Simulation summary

With LC-ωPBE, we obtain for cubic Sr4Ga6O12Te (I-43m) a volume per atom of 19.2 Å³ per atom. With PET-OMat-S (machine-learned potential), we obtain for BaPd2Cu3 (P6/mmm) a volume per atom of 18.3 Å³ per atom. With PBEsol, we obtain for Au4SnGe3As4 (P1) a volume per atom of 22.0 Å³ per atom. With BEEF-vdW, we obtain for Cu2ZnGeTe4 (I-4) a volume per atom of 28.9 Å³ per atom. Calculations on HfTiZnGa (I-4m2) with r²SCAN yield a volume per atom of 16.6 Å³ per atom. Calculations on orthorhombic PdSb2 (Pnnm) (-2.4% axial strain in the [010] direction) with HSE06 yield a volume per atom of 23.2 Å³ per atom. In the lab, unstrained PdSb2 (Pa-3) shows a volume of 22.45 Å³/atom (diffraction). With HSE06, we obtain for Ni2CuIn (P4/mmm) a volume per atom of 13.1 Å³ per atom. With LDA, we obtain for cubic AlSb (+0.8% (110) biaxial strain) a volume per atom of 28.8 Å³ per atom. Measurements on unstrained AlSb (F-43m) find a volume of 28.86 Å³/atom (diffraction). With PET-MAD-S 1.6 (machine-learned potential), we obtain for tetragonal BaScSiF (P4/nmm) a volume per atom of 25.5 Å³ per atom. With LDA, we obtain for rhombohedral SnS2 (R-3m) a volume per atom of 22.1 Å³ per atom. Calculations on tetragonal La6MnZnN2 (I4/mmm) with MACE-MPA-0 (machine-learned potential) yield a volume per atom of 24.7 Å³ per atom. Calculations on orthorhombic Ag4Al3 (Immm) (+2% (001) biaxial strain) with HISS yield a volume per atom of 17.0 Å³ per atom. Calculations on dry ice (CO2) (6 GPa) with HSE06+D3 yield a volume per atom of 11.2 Å³ per atom. In experiments on CO2 (Pa-3) at ambient pressure, the volume is 14.82 Å³/atom (150 K, diffraction). With PBEsol, we obtain for rhombohedral Mg5SSe3Te (R3m) a volume per atom of 26.7 Å³ per atom. With PBEsol, we obtain for orthorhombic LaIrIn2 (Cmcm) a volume per atom of 22.7 Å³ per atom. With r²SCAN, we obtain for WVC2 (R-3m) a volume per atom of 9.7 Å³ per atom.